| compound | symmetry | system | functional | remark | result | experiment |
|---|---|---|---|---|---|---|
| Hf₃N₂Ti | #9 | - | DFT (LDA) | doubtful: it includes the strain energy of another functional's geometry | formation energy per atom -1.5 eV atom⁻¹ | - |
| CdHgS₃Zn | #156 | - | DFT-PBEsol | - | mean atomic volume 23 A^3/atom | - |
| ScInN2 | R-3m | - | DFT-PBEsol | without LO-TO splitting | maximum zone-center phonon frequency (no LO-TO splitting) 580 cm^-1 | - |
| C₃Ge₂ | #160 | - | rev-vdW-DF2 | - | mean atomic volume 11 A^3/atom | - |
| trigonal I₃Sb | - | +1% biaxial strain in the (0001) plane | PBE+D3(BJ) | - | strain energy per atom 0.755 meV per atom; mean in-plane stress (negative in compression) 0.292 GPa | - |
| S₈TaTi₃ | #164 | - | PBE+D3(BJ) | - | formation energy per atom -1.4 eV atom⁻¹ | - |
| cubic H₂Lu | - | -0.75% biaxial strain in the (110) plane | DFT-PBEsol | without LO-TO splitting | maximum zone-center phonon frequency (no LO-TO splitting) 1217 cm^-1 | unstrained H2Lu (Fm-3m): highest zone-centre phonon = 1200 cm⁻¹ (powder, Raman spectroscopy) |
| F₆MgRb₂Zn | #123 | - | PET-MAD-S 1.6+D3(BJ) (machine-learned potential) | - | formation energy per atom -3.2 eV atom⁻¹ | - |
| GaN | - | - | HSE06@PBE | - | theoretical min. direct gap 3.208 eV | band gap = 3.3 eV (wurtzite) |
| LiNaS₂ | #194 | +0.75% biaxial strain in the (0001) plane | DFT-PBE | - | direction-averaged hole mass mh (harmonic mean) 0.782 m₀; strain energy per atom 0.325 meV per atom; mean in-plane stress (negative in compression) 0.541 GPa | - |
| As₄B₃In | #215 | - | r2SCAN+D4 | doubtful: the gap is so narrow that the bands may be crossed or inverted | theoretical band gap Eg 0.1 eV | - |
| Cu₆SbSn | #25 | +1.5% uniaxial strain along [001] | PBE+D3 | - | density of electronic states g(E) within roughly 0.2 eV on either side of the Fermi level 0.211 states/eV per atom; stress along the uniaxial loading direction (positive for tension) 1.281 GPa | - |
| Ruddlesden–Popper O₁₀Sr₄V₃ | - | -0.5% biaxial strain in the (001) plane | SevenNet-l3i5 (machine-learned potential) | - | strain energy per atom 0.289 meV per atom; mean in-plane stress (negative in compression) -0.713 GPa | - |
| HfSnS2Se2 | - | sheet, +3% biaxial strain in its plane | DFT-PBE | - | strain energy per atom 13.19 meV per atom; mean in-plane stress (σxx + σyy)/2 (negative in compression) 1.433 N/m | - |
| Hf₂LuNbO₈ | #35 | on the lattice of TiHf2NbO8 | DFT-r2SCAN | - | theoretical band gap Eg 3.3 eV | - |
| theta-NTa | - | +2.4% uniaxial strain along [0001] | DFT-PBE | - | mean atomic volume 11 A^3/atom | unstrained NTa (P-6m2): volume = 10.78 Å³/atom (diffraction) |
| half-Heusler NiSiTi | - | +1.6% uniaxial strain along [111] | GW (G₀W₀@PBE) | - | theoretical band gap Eg 1.0 eV | - |
| Ge₂Se₈SnZr | #25 | - | PBE+D3(BJ) | - | density 5.697 g/cc; ⟨dNN⟩ 2.594 Å; length of lattice vector a 3.682 Å; cell parameter along the b axis 5.320 Å; unit-cell parameter c 14.69 Å; average first-shell bond length around the Se site 2.633 Å | - |
| AuPdSn₈ | #21 | +2% biaxial strain in the (001) plane | DFT-PBEsol | - | mean in-plane stress (negative in compression) 1.906 GPa | - |
| Mn2SSe | R-3m | +3% biaxial strain in the (0001) plane | DFT-PBE | - | maximum atom-resolved spin moment 4.160 Bohr magnetons; strain energy per atom 12.40 meV per atom; mean in-plane stress (negative in compression) 3.603 GPa | - |
| O₈Si₃Sn | #5 | - | SevenNet-0 (machine-learned potential) | without LO-TO splitting | maximum zone-center phonon frequency (no LO-TO splitting) 1144 cm^-1 | - |
| O₅Ta₂ | #25 | - | DFT-PBEsol | - | mean atomic volume 12 A^3/atom | O5Ta2 (Pmmm): volume = 12.73 Å³/atom (diffraction) |
| ScInAlN3 | Cm | -2.4% biaxial strain in the (001) plane | DFT-PBEsol | - | conduction-band effective mass 0.44 m₀ | - |
| CdO₃Sn | #12 | - | DFT (LDA) | - | conduction-band effective mass 0.13 m₀ | - |
| YLuO3 | P3m1 | +2.4% uniaxial strain along [0001], other dimensions held | DFT-PBEsol | without LO-TO splitting | maximum zone-center phonon frequency (no LO-TO splitting) 515 cm^-1 | - |
| CrWN2 | P63/mmc | - | DFT-PBEsol | doubtful | density of electronic states g(E) within roughly 0.4 eV on either side of the Fermi level 0.632 states/eV per atom | - |
| beta-AlNi | - | +3.6% uniaxial strain along [001] | DFT-PBE | - | density of electronic states g(E) within roughly 0.2 eV on either side of the Fermi level 0.434 states/eV per atom; average vF 6.771 10⁵ m/s; stress along the uniaxial loading direction (positive for tension) 3.316 GPa | - |
| MoP | #187 | - | DFT (LDA) | - | density of electronic states g(E) within roughly 0.2 eV on either side of the Fermi level 0.403 states/eV per atom; average vF 6.090 10⁵ m/s | - |
| Ge₄Pb₂SiSn | #38 | -1.5% biaxial strain in the (010) plane | DFT (LDA) | - | strain energy per atom 4.483 meV per atom; mean in-plane stress (negative in compression) -1.826 GPa | - |
| SSe₃Zn₄ | #9 | - | MACE-MPA-0+D3(BJ) (machine-learned potential) | - | total energy with respect to the Cm configuration with 42% unlike-atom pairs 0.001 meV per atom | - |
| Hg₃S₂Se | #44 | - | PET-OMat-S (machine-learned potential) | - | formation energy per atom -0.1 eV atom⁻¹ | - |
| FeHf₂NiO₆ | #146 | +1.5% biaxial strain in the (0001) plane | DFT-PBEsol | - | length of lattice vector a 5.385 Å; unit-cell parameter c 13.61 Å; density 8.274 g/cc; ⟨dNN⟩ 2.049 Å; shortest Ni nearest-neighbour distance 2.128 Å; maximum first-shell Ni–neighbour separation r_max 2.140 Å | - |